First-principles data

When HfTa$_{5}$C$_{3}$O (space group R$\bar{3}$m) is calculated with r2SCAN+rVV10, the mean atomic volume is 14 Å³ per atom.
We ran DFT-PBE on Ta5B6 (space group Cmmm) and found that its mean atomic volume is 11 Å³ per atom. In experiments on it, the volume is 10.61 Å³/atom (diffraction).